DFT results

Formula  Space group  Case  Method  Mean atomic volume [Å3/atom]  measured
Cs<sub>2</sub>O<sub>8</sub>SrTe<sub>2</sub>  R-3m  -  SevenNet-l3i5 (machine-learned potential)  20.7  -
zinc-blende HfN  -  -  revTPSS  14.6  HfN (Fm-3m): volume = 11.53 Å³/atom (diffraction)
orthorhombic Al<sub>6</sub>Mn  -  uniaxial [001] strain of -1.5%  HSE  14.8  -
ScPtCuTl  F-43m  -  GGA-PBEsol  17.1  -
C14H24Si2  C2/m  at 1.5 GPa  r²SCAN+rVV10  8.6  C14H24Si2 (C2/m) at ambient pressure: volume = 10.27 Å³/atom (173 K, diffraction)
Fe6CoNi5  P2/m  -  GGA-PBEsol  10.8  -
BiGaIn<sub>4</sub>P<sub>4</sub>  R3m  biaxial ε<sub>∥</sub> = -2%, (0001) plane  GGA-PBEsol  25.8  -
LiNbOsSn  F-43m  -  MS0  15.6  -
Cd<sub>2</sub>Cl<sub>6</sub>Sr  C2/m  -  LDA  26.3  -
NbCoNi2Si5  Imm2  -  r²SCAN  13.6  -
CoCuRhTi  F-43m  -  r²SCAN-L  13.0  -
CuPt-ordered InAs<sub>0.5</sub>Sb<sub>0.5</sub>  R3m  -  MACE-MPA-0 (machine-learned potential)  33.0  -